According to r²SCAN, Pd6AgBi [P4/mmm, #123] has a lattice constant a of 5.646 Å and a lattice constant c of 4.093 Å.
At the r²SCAN level, Al substituting for Cd in CdZnTe2 [R3m] (1 in 7) shows a lattice constant a of 4.453 Å, a lattice constant c of 22.18 Å, a mean distance from the doped site to its 4 nearest neighbours of 2.654 Å and a change in volume per atom of -0.232 %.
At the r²SCAN level, K2NbCl6 [P-3m1, #164] shows a lattice constant a of 6.924 Å, a lattice constant c of 5.796 Å, a density of 2.649 g/cm³, a mean distance to the nearest neighbour of 2.638 Å and a shortest distance between two atoms of 2.414 Å.
At the r²SCAN level, Zn2GePbAs4 [Fmm2, #42] shows a lattice constant a of 8.263 Å, a lattice constant b of 8.263 Å, a lattice constant c of 11.48 Å, a density of 6.020 g/cm³, a mean distance to the nearest neighbour of 2.486 Å and a mean distance from Zn to its 4 nearest neighbours of 2.453 Å.
According to r²SCAN, Zn substituting for Al (site 4 of 4) in Mo3Al8 [C2/m] (1 in 24) has a lattice constant a of 9.168 Å, a lattice constant b of 3.641 Å, a lattice constant c of 10.00 Å, a mean distance from the doped site to its 12 nearest neighbours of 2.751 Å and a change in volume per atom of -0.210 %.
At the PBEsol level, Ca_Lu in Lu2MnSe4 [I4_1/amd, #141] (1 in 8) shows a lattice constant a of 7.958 Å, a lattice constant c of 11.26 Å, a mean distance from the doped site to its 6 nearest neighbours of 2.877 Å and a change in volume per atom of 0.001 %.
At the r²SCAN level, Sn_Al in CuAlSSe [I2_12_12_1, #24] (1 in 8) shows a lattice constant a of 5.472 Å, a lattice constant b of 5.475 Å, a lattice constant c of 10.92 Å, a mean distance from the doped site to its 4 nearest neighbours of 2.632 Å and a change in volume per atom of 2.634 %.
At the r²SCAN level, Ga_Zn in PdCuZnAl [P4mm, #99] (1 in 8) shows a lattice constant a of 3.019 Å, a lattice constant c of 5.893 Å, a mean distance from the doped site to its 14 nearest neighbours of 2.781 Å and a change in volume per atom of 0.293 %.
According to r²SCAN, In_Cd (site 2 of 4) in Cd4GeSe6 [Cc, #9] (1 in 16) has a lattice constant a of 13.06 Å, a lattice constant b of 7.481 Å, a lattice constant c of 13.04 Å, a mean distance from the doped site to its 4 nearest neighbours of 2.771 Å and a change in volume per atom of 0.371 %.
At the r²SCAN level, Si_Bi in Sc4BBi2 [I4/mmm, #139] (1 in 10) shows a lattice constant a of 4.587 Å, a lattice constant c of 15.01 Å, a mean distance from the doped site to its 9 nearest neighbours of 3.012 Å and a change in volume per atom of -1.402 %.
According to r²SCAN, Sb_Bi in Ti6NbBi [Amm2, #38] (1 in 4) has a lattice constant a of 4.538 Å, a lattice constant b of 6.695 Å, a lattice constant c of 9.456 Å, a mean distance from the doped site to its 14 nearest neighbours of 3.080 Å and a change in volume per atom of -0.689 %.
According to r²SCAN+D3(BJ), Bi3Se4 [R-3m, #166] has a lattice constant a of 4.316 Å and a lattice constant c of 37.94 Å. Experimentally, it has a = 4.22, c = 40.4 Å (diffraction).